According to PBEsol, Al<sub>2</sub>BeN<sub>4</sub>Si (space group I-42m, no. 121) has a computed band gap of 3.3 eV. At the vdW-DF2 level, Ag<sub>3</sub>AsCd<sub>2</sub>O<sub>6</sub> (space group C2/m, no. 12) (+2.4% shear strain between [010] and [100]) (remark: doubtful: the gap is so narrow that the bands may be crossed or inverted) shows a computed band gap of 0.1 eV. According to r²SCAN, CsKUBr6 (space group F-43m) (remark: doubtful) has a computed band gap of 0.0 eV. At the r2SCAN+rVV10 level, Si9C7 (space group R3m) (at 1 GPa) shows a computed band gap of 0.0 eV. According to evGW@r2SCAN, Cl<sub>4</sub>GaHg (space group P-1, no. 2) has a computed band gap of 5.8 eV. According to HSE06, Na2LiCa6N3Se3 (space group C2/m) has a computed band gap of 1.8 eV. At the HSE06 level, AlRh<sub>7</sub> (space group Fm-3m, no. 225) shows a computed band gap of 0.0 eV. At the LDA level, CO<sub>2</sub> (space group P4<sub>2</sub>/mnm, no. 136) (at 4 GPa) shows a computed band gap of 6.3 eV. As measured, C30H12O4 (P-1) has an optical gap of 2.2 eV (film, UV-vis absorption onset). At the HSE06+D3(BJ) level, C<sub>30</sub>H<sub>12</sub>O<sub>4</sub> (space group P-1, no. 2) (at 6 GPa) shows a computed band gap of 1.5 eV. According to evGW0@r2SCAN, Cl (space group Cmce, no. 64) (at 1.5 GPa) has a computed band gap of 6.2 eV. At the LDA+U level, Ge<sub>2</sub>La<sub>2</sub>Lu<sub>2</sub>O (space group I4/mmm, no. 139) shows a computed band gap of 0.0 eV. According to LDA, CaPdAs (space group P-6m2) has a computed band gap of 0.0 eV. At the r²SCAN level, Fe<sub>2</sub>MnNi<sub>8</sub> (space group C2/m, no. 12) (+1.2% uniaxial strain along [100]) shows a computed band gap of 0.0 eV. According to PBEsol, CdS<sub>2</sub>Se<sub>3</sub>Zn<sub>4</sub> (space group R3m, no. 160) (+2.4% biaxial strain in the (0001) plane) has a computed band gap of 1.1 eV. According to HSE06, BiIn<sub>2</sub>S<sub>4</sub> (space group Imma, no. 74) (+4.5% uniaxial strain along [010]) has a computed band gap of 0.0 eV. According to HISS, Ta8Ge (space group I4/mmm) has a computed band gap of 0.0 eV. At the LDA level, L12 Fe<sub>3</sub>Ga (space group Pm-3m, no. 221) (+1.5% uniaxial strain along [111], other dimensions held) shows a computed band gap of 0.0 eV. At the HSE06 level, I<sub>5</sub>RbZn<sub>2</sub> (space group C2, no. 5) shows a computed band gap of 4.1 eV. According to DD-r2SCANH, AtI<sub>3</sub>Si (space group Pmn2<sub>1</sub>, no. 31) has a computed band gap of 4.4 eV. According to HISS, Al<sub>2</sub>BiLuO<sub>6</sub> (space group P4/mmm, no. 123) has a computed band gap of 4.9 eV. According to optPBE-vdW, Ca<sub>2</sub>SrTe<sub>3</sub> (space group C2/m, no. 12) (C2/m order) has a computed band gap of 1.7 eV. According to GAM, ordered Sn<sub>0.2</sub>Ge<sub>0.8</sub>Se (space group C2/m, no. 12) (+0.5% uniaxial strain along [100]) has a computed band gap of 0.2 eV. At the HISS level, B<sub>2</sub>Mo<sub>2</sub>Ta (space group P4/mbm, no. 127) (+0.8% biaxial strain in the (001) plane) shows a computed band gap of 0.0 eV. According to BEEF-vdW, Al<sub>4</sub>CuGe<sub>2</sub>La (space group R-3m, no. 166) has a computed band gap of 0.0 eV.